DFT results

At the PW91 level, cubic ordered Cs0.75Rb0.25 (Fm-3m, no. 225) (+1% (111) biaxial strain) shows a volume of 82.0 Å³ per atom. According to PBE, orthorhombic K2PbAs2 (Ibam, no. 72) has a formation energy of -0.27 eV per atom. At the PBEsol level, cubic LaFeO3 (Pm-3m, no. 221) (at p = 3 GPa) shows a lattice constant a of 3.788 Å, a density of 7.417 g/cm³, a mean distance to the nearest neighbour of 2.051 Å, a shortest distance from Fe to its first shell of neighbours of 1.894 Å, a longest distance from Fe to its first shell of neighbours of 1.894 Å and a change in volume of -1.532 %. As measured, LaFeO3 (orthorhombic perovskite, Pbnm, Pnma) at ambient pressure has a density of 6.705 g/cm³ (powder, XRD Rietveld refinement). According to PBE, tetragonal MgZn5P (P4/mmm, no. 123) has a density of states within about 0.2 eV of the Fermi level of 0.265 states/eV per atom. At the HSE06@PBE level, ZnO (ε_[11-20] = +1%, uniaxial) shows a calculated smallest direct gap of 2.428 eV. In the lab, unstrained ZnO (P63mc) shows a band gap of 3.2 eV (bulk). According to revPBE, Sc2BiAlO6 (R3) has a hole mass (harmonic mean over directions) of 2.937 m_e. At the PBEsol level, rhombohedral ordered AlAs0.5Sb0.5 (R3m, no. 160) shows an elastic constant C13 of 33.09 GPa, an elastic constant C33 of 120.0 GPa and an elastic constant C44 of 29.00 GPa. According to PBE, monoclinic Cd4SSeTe2 (Pm, no. 6) (ε_[010] = +0.5%, uniaxial) has a lattice constant a of 7.311 Å, a lattice constant b of 4.492 Å, a lattice constant c of 7.724 Å, a density of 5.341 g/cm³, a mean distance to the nearest neighbour of 2.669 Å and a shortest distance from Te to its first shell of neighbours of 2.799 Å. According to HSE06@PBE, orthorhombic As4S4TeSe (Imm2, no. 44) (ε_[100] = +1.5%, uniaxial) has a calculated smallest direct gap of 2.265 eV. According to MACE-MPA-0 (machine-learned potential), orthorhombic Mg3CO (Cmme, no. 67) has a lowest optical phonon at the zone centre (negative if imaginary) of -68.53 cm⁻¹. At the mBJ level, tetragonal PbTiO3 (+1.6% biaxial strain in (110), no Poisson relaxation) (remark: doubtful) shows a mean electron effective mass of 1.17 electron masses. According to PBE, monoclinic Zn2CdGa2GeO8 (Cm, no. 8) (ε_[010] = -1%, uniaxial) has a volume of 11.7 Å³ per atom. At the optB88-vdW level, cubic Cs2NaAlCl6 (Fm-3m, no. 225) shows a volume of 27.0 Å³ per atom. At the MACE-MPA-0 (machine-learned potential) level, monoclinic Sr2Sn2As3Cl3 (Cm, no. 8) shows a formation energy of -1.08 eV per atom. According to PBEsol, hexagonal Li3Sb (P63/mmc) (at 4.5 GPa) has a volume of 17.1 Å³ per atom. In experiments on Li3Sb (P63/mmc) at ambient pressure, the volume is 19.88 Å³/atom (diffraction). At the PBE level, tetragonal Cs2ZrBrI5 (I4mm, no. 107) (remark: doubtful) shows a mean electron effective mass of 1.30 electron masses.